Computed values

| compound | space group | system | functional | remark | result | measured |
|---|---|---|---|---|---|---|
| Ac2CsF7 | #65 | (100) slab, 3.9 Å film | HSE | - | calculated Eg (direct) 6.924 eV | - |
| ordered In0.5GaAl0.5Se3 | #15 | (001) slab, 9.8 Å film | DFT-LDA | - | calculated Eg (direct) 1.161 eV | - |
| InZnAsSe | #160 | (11-20) slab, 4.2 Å film | HSE | - | calculated Eg (direct) 2.646 eV | - |
| ordered In0.5Ga0.5S0.25Te0.75 | #160 | (11-20) slab, 6.2 Å film | GGA-PBEsol | - | calculated Eg (direct) 0.454 eV | - |
| PbSr2 | #62 | (001) slab, 5.0 Å film | HSE | doubtful: the run may have ended in a false, metastable or unconverged electronic or spin state | calculated Eg (direct) 0.268 eV | - |
| NaBTiO4 | #82 | (100) slab, 7.4 Å film | HISS | - | calculated Eg (direct) 3.002 eV | - |
| gallium monoxide | #44 | - | HSE | - | calculated Eg (direct) 2.849 eV | - |
| ordered KPbAs0.5Sb0.5 | #156 | (11-20) slab, 8.8 Å film | HISS | - | calculated Eg (direct) 0.924 eV | - |
| bismuth telluride chloride | #186 | two-dimensional (2D) nanosheet, 1 layer | HSE06@PBE | - | calculated Eg (direct) 2.470 eV | BiTeCl (P63mc): band gap = 0.77 eV (an absorption edge that doping may raise slightly, at 5 K, by infrared transmission, on thin flakes) |
| K5H3F2 | #12 | (010) slab, 5.8 Å film | HSE | - | calculated Eg (direct) 3.399 eV | - |
| MgBe2N2 | P-3m1 | - | r2SCAN+D3(BJ)-ATM | - | calculated Eg (direct) 5.946 eV | - |
| KCaBiI6 | P312 | - | HSE | - | calculated Eg (direct) 3.716 eV | - |
| ordered In0.8Ga0.2As0.2Sb0.8 | #44 | (010) slab, 9.0 Å film | HSE | - | calculated Eg (direct) 1.061 eV | - |
| Tl2CaBr4 | #12 | - | HSE | - | calculated Eg (direct) 4.427 eV | - |
| Mg6S5Se | C2/m | (010) surface, 5.5 Å film | DFT-LDA | - | calculated Eg (direct) 0.446 eV | - |
| Cu3TlSe2 | #12 | (100) slab, 13.8 Å film | HISS+SOC | - | calculated Eg (direct) 1.267 eV | - |
| Ag2CaBa2S4 | #12 | (010) slab, 4.0 Å film | vdW-DF-C09 | - | calculated Eg (direct) 2.103 eV | - |
| CdInAsS | R3m | (11-20) surface, 8.5 Å film | HISS | - | calculated Eg (direct) 2.336 eV | - |
| powellite (calcium molybdate) | - | - | r²SCAN | - | calculated Eg (direct) 3.806 eV | band gap = 4.76 eV (single crystal, optical absorption edge) |
| lanthanum niobate | #13 | (010) slab, 5.7 Å film | HSEsol+SOC | - | calculated Eg (direct) 5.906 eV | LaNbO4 (C2/c): optical gap = 4.35 eV (from a fit that allows for excitons, at an unstated temperature, by diffuse reflectance, on a powder) |
| Sc2CrH6 | Fm-3m | (111) surface, 7.5 Å film | r²SCAN | - | calculated Eg (direct) 1.029 eV | - |
| Cs2AgCl7 | I4/mmm | - | HISS | - | calculated Eg (direct) 2.415 eV | - |
| SnCu2Br6 | #148 | two-dimensional (2D) nanosheet, 1 layer | HISS | - | calculated Eg (direct) 2.284 eV | - |
| gallium(II) sulfide | #12 | two-dimensional (2D) nanosheet, 2 layers | HSE06+D3(BJ) | - | calculated Eg (direct) 3.080 eV; hole conductivity effective mass (directional harmonic mean) 1.842 m_0 | bulk GaS (hexagonal, P63/mmc): smallest direct gap = 3.05 eV |